Calculated properties

At the r²SCAN level, CaLaAsSe (R3m) shows an enthalpy of formation of -2.0 eV per atom.
According to MS1, the (110) surface of VWMoRu (F-43m) (4.3 Å film) has a work function Φ of 4.5 eV.
At the r²SCAN level, Ir6InAl (P4/mmm) shows a length of lattice vector a of 3.896 Å and a c-axis lattice parameter of 7.775 Å.
According to TASK, NbS (P3m1) has a DOS within ~0.4 eV of EF of 0.541 states/eV per atom.
According to GGA-PBEsol, TaWMo4Al2 (R-3m) has a bulk elastic modulus of 226 GPa.
At the DFT-LDA level, a neutral tellurium vacancy (site 1 of 2) in La8Ge3AsTe4 (R-3m) (supercell of 32 atoms) shows a DOS within ~0.4 eV of EF of 0.396 states/eV per atom.
According to GGA-PBEsol, a thin (0001)-oriented layer of Mg3YCu3 (about 9 Å thick, orientation given in the ordered crystal's axes, with zinc in place of the outermost magnesium) has an average distance from each atom to its closest neighbor of 2.570 Å, a thickness between the outermost atoms of 6.216 Å and a first-neighbor distance from a substitutional site to the film's host atoms of 2.473 Å.
According to GGA-PBEsol, InNbO4 (P2/c) has a bulk elastic modulus of 174 GPa. Experiment gives InNbO4 (P2/c) a bulk modulus of 179 GPa (powder, synchrotron X-ray diffraction under pressure).
At the N12 level, a neutral gallium vacancy in Ni5Cu2Ga (I4/mmm) (supercell of 32 atoms) shows a DOS within ~0.4 eV of EF of 1.095 states/eV per atom, a degree of spin polarisation around EF of -26.98 %, a total spin moment ms of the cell of 5.374 μB and a largest on-site spin moment of 0.376 μB.
At the HSE level, hafnium substituting for tantalum (8-fold site) in Ta2NbW4 (Cm) (substituted fraction x = 1/8) (remark: doubtful: it includes the strain energy of another functional's geometry) shows an energy of substitution of 0.9 eV.
According to PBEsol+D3(BJ), a neutral carbon-on-sulfur antisite defect in LiCNS (Pnma) (supercell of 32 atoms) has a theoretical largest energy gap near the Fermi level of 2.107 eV and a theoretical E_gap (HOMO-LUMO) of 0.964 eV.
At the HSE level, the (1 0 0) face of Rb2UO4 (I4/mmm) (10.8 Å thick layer) shows a surface energy σ of 0.5 J m⁻².
According to HSE, Se substituting for Te in a sheet of GeTe (11.1% Se) has a theoretical largest energy gap near the Fermi level of 2.281 eV and a theoretical E_gap (HOMO-LUMO) of 2.281 eV.
According to GGA-PBEsol, tin substituting for bismuth in Sr3Bi2 (P-3m1) (substituted fraction x = 1/12) (remark: doubtful: the k-mesh, or the interpolation on it, may be too coarse) has a total spin moment ms of the cell of 0.222 μB and a largest on-site spin moment of 0.072 μB.
At the HSE level, Sn2TiSe6 (P-31m) shows a DOS within ~0.4 eV of EF of 0.160 states/eV per atom.
According to PET-MAD-S 1.6+D3(BJ) (machine-learned potential), a neutral selenium vacancy (site 2 of 4) in SnPt2S2Se4 (P3m1) (36-atom supercell, elemental reference states) has an E_form of 2.7 eV.
At the PET-MAD-S 1.6 (machine-learned potential) level, bromine substituting for tellurium in Hf5Te4 (I4/m) (substituted fraction x = 1/12) shows an energy of substitution of 0.8 eV.
According to r2SCAN+SOC, scandium substituting for molybdenum in beta-MoB2 (R-3m) (substituted fraction x = 1/8) has a DOS within ~0.4 eV of EF of 0.239 states/eV per atom.
According to GGA-PBEsol, FeCoPt2 (Pmmm) has a bulk elastic modulus of 239 GPa.
According to vdW-DF2, a sheet of ScInS3 (P21/m) (1 layer) has a CBM depth below vacuum of 4.9 eV.
According to GGA-PBEsol, TiMo2Al (F-43m) has a cell volume per atom of 15 Å³ per atom.
According to GGA-PBEsol, a neutral Mo vacancy (site 3 of 4) in MoO3 (P1) (32-atom cell, Mo-rich) (remark: doubtful) has an E_form of 12.0 eV.
According to GGA-PBEsol, Lu2ZrO5 (Cmcm) (remark: without LO-TO splitting) has a highest optical phonon frequency at Γ of 711 cm^-1.
According to r²SCAN, the (1 1 0) face of RuPdAs (F-43m) (12.1 Å thick layer) has a work function Φ of 4.7 eV.
At the HSE06+D3(BJ) level, silver substituting for tin in 4H-SnS2 (substituted fraction x = 1/8) shows a theoretical E_gap (HOMO-LUMO) of 0.000 eV.
At the rVV10 level, an atomically thin sheet of Hf2Zr2SnS10 (C2/m) (1L) shows an electron band mass of 0.47 mₑ.
According to GGA-PBEsol, neutral interstitial zinc in SrPd2Zn (C2/m) (36-atom supercell, elemental reference states) has an E_form of 2.2 eV.
According to GGA-PBEsol, the (10-10) face of Sc2Pt3Sn (P-3m1) (8.0 Å thick layer) has a work function Φ of 4.1 eV.
At the GGA-PBEsol level, aluminum substituting for tin (next to 3 Si and 1 Sn) in Sn3Ge2Si7 (Cm) (Al doping level: 11.1%) shows a DOS within ~0.4 eV of EF of 0.083 states/eV per atom.
At the r2SCAN+D4 level, neutral interstitial indium in ZnInGaSe3Te (P1) (35-atom supercell, elemental reference states) (remark: doubtful: it includes the strain energy of another functional's geometry) shows an E_form of 2.1 eV.
According to SevenNet-l3i5 (machine-learned potential), In3Ga2PAs4 (Cm) has a cell volume per atom of 27 Å³ per atom.
At the r²SCAN level, Sc4RhNi2 (R-3m) shows a cell volume per atom of 18 Å³ per atom.